Simulation summary

Formula	Space group	Theory	Remark	ΔE$_{f}$ [eV per atom]	observed
Bi$_{2}$Se$_{2}$Te	I4/mmm, No. 139	r²SCAN	-	-0.07	Bi2Se2Te (R-3m): formation enthalpy -128 kJ/mol, or -0.265 eV/atom
SnPt$_{2}$MoS$_{8}$	P2/m, No. 10	vdW-DF3-opt2	doubtful: it includes the strain energy of another functional's geometry	-0.50	-
ZrTi$_{5}$AlAs$_{2}$	Amm2, No. 38	r2SCAN+SOC	doubtful: it includes the strain energy of another functional's geometry	-0.67	-
Ag3Ga2BiSe6	C2/m	PET-OMAD-S (machine-learned potential)	-	-0.26	-
Cd$_{2}$Sn$_{2}$AsSb$_{3}$	C2, No. 5	PBEsol	-	-0.01	-
MgSnF6	R-3	r²SCAN	-	-3.18	-
Pt$_{5}$Ag$_{4}$	I4/mmm, No. 139	PBEsol	-	0.03	-
Ti$_{5}$Si	Cmmm, No. 65	RPA@r2SCAN	-	-0.25	-
Cs$_{2}$ThCl$_{6}$	Fm$\bar{3}$m, No. 225	PET-OMat-S+D3(BJ) (machine-learned potential)	-	-2.46	Cs2ThCl6 (P-3m1): formation enthalpy -2.451 eV/atom (298 K, solution calorimetry in hydrochloric acid)
NaIn$_{4}$I$_{5}$	R$\bar{3}$m, No. 166	HSE06	-	-0.75	-
AgBGeS$_{4}$	I$\bar{4}$, No. 82	PBEsol+D3(BJ)	-	-0.42	-
Cd$_{3}$MnS$_{3}$Se	P4/mmm, No. 123	r²SCAN	not the ground state	-0.74	-
BaPb$_{5}$	P6/mmm, No. 191	r2SCAN+rVV10	doubtful: it includes the strain energy of another functional's geometry	-0.33	-
Fe$_{3}$PtNi$_{2}$	Pmma, No. 51	SevenNet-0 (machine-learned potential)	-	-0.06	-
Ti$_{6}$C$_{3}$N$_{2}$	C2/m, No. 12	vdW-DF	doubtful: it includes the strain energy of another functional's geometry	-1.36	-
MoMnAs	P4/nmm, No. 129	PET-OMat-S (machine-learned potential)	not the ground state	-0.05	-